DFT results

La₂O₆SnZn (#14) by r2SCAN -> volume 13.1 Å³/atom
AgCu₂La₂ (#127), (211) surface plane by r2SCAN -> work function 2.95 eV
hexagonal delafossite CuO₂Y by r2SCAN -> electrons' distance to the next band at their edge 0.81 eV, holes' least distance to the next band, among the states near their edge 0.00 eV, hole mass in the lightest direction 2.62 mₑ, hole mass in the heaviest direction 11.68 mₑ, distance from the holes' edge to the other spin's 0.00 eV, holes' distance to the next band at their edge 0.00 eV
Bi₂Pd₂Sr (#11) by r2SCAN+rVV10 -> energy of formation -0.64 eV/atom
As₈Fe₃Ni (#10) by r2SCAN -> volume 15.5 Å³/atom
O₆Se₂Ti (#14) by r2SCAN -> net moment 0.00 μB/atom
La₅Mo₂O₁₂ (#12) by r2SCAN+rVV10 -> density 6.22 g/cm³, energy above competing phases -4 meV/atom, cohesive energy 6.85 eV/atom
LaNiC2 (Amm2) by r2SCAN -> surface energy of the lowest termination of the easiest face 1.07 J/m², work function of the lowest termination of the easiest face 3.24 eV
LiCN (Pnma), (010) surface by r2SCAN -> surface energy 0.17 J/m2
ZnAs2 (I4122), (411) surface by r2SCAN+rVV10 -> surface energy 0.70 J/m2
orthorhombic NaO₃Ta (#62) by HSE06 -> volume 11.8 Å³/atom; vs experimental value: volume 12.54 Å³/atom (diffraction)
La₃O₆V (#36) by r2SCAN -> volume 16.0 Å³/atom
GeTa₂V₃ (#194) by r2SCAN -> elongation of the equilibrium shape 1.14, flatness of the equilibrium shape 1, share of the equilibrium shape on its main form of face 30.5 %, mean surface energy of the equilibrium shape 2.58 J/m², formation energy of a 5 nm particle 0.008 eV per atom, sphericity of the equilibrium shape 0.98
BaCu₂S₄Sn (#152), (101̄4) surface plane by r2SCAN+rVV10 -> surface energy 0.65 J/m2
TaW₄ (#166), (011̄8) surface plane by r2SCAN -> surface energy 3.62 J/m2
olivine-type CaFeO₄Si by r2SCAN+U (remark: the magnetic order is undecided) -> net moment 0.57 μB/atom
GaInO₃ II by derived from HSE06, and from the study of doping limits (r2SCAN, against HSE06's band edges) -> span between the two doping limits 3.63 eV
alpha-BLi₃N₂ by r2SCAN -> volume 9.3 Å³/atom; vs experimental value: volume 9.45 Å³/atom (diffraction)
C₂Hf₈N₃ (#12), (001) surface plane by r2SCAN -> work function 3.86 eV
B₂Ni₅Zr (#12) by r2SCAN -> energy of formation -0.30 eV/atom
Bi2GeTe4 (R-3m) by r2SCAN -> net moment 0.00 μB/atom
CaMg2F6 (P-31m) by r2SCAN -> mean surface energy of the equilibrium shape 0.68 J/m², flatness of the equilibrium shape 1.11, elongation of the equilibrium shape 1, sphericity of the equilibrium shape 0.91, formation energy of a 5 nm particle -3.877 eV per atom
B₂Fe₅Si (#140) by r2SCAN -> largest atomic moment 2.57 μB, magnetisation 1.66 T, size of the spin polarisation at Fermi level 38 %, lead of parallel spins over the best other order 32 meV per magnetic atom; vs experimental value: saturation moment per atom 1.133 μB (tetragonal Cr5B3 type, ceramic, 5 K, SQUID magnetometry)
CeGeNNi₂ (#63) by RPBE (remark: −0.57 eV on another face) -> adsorption energy of H by RPBE -0.10 eV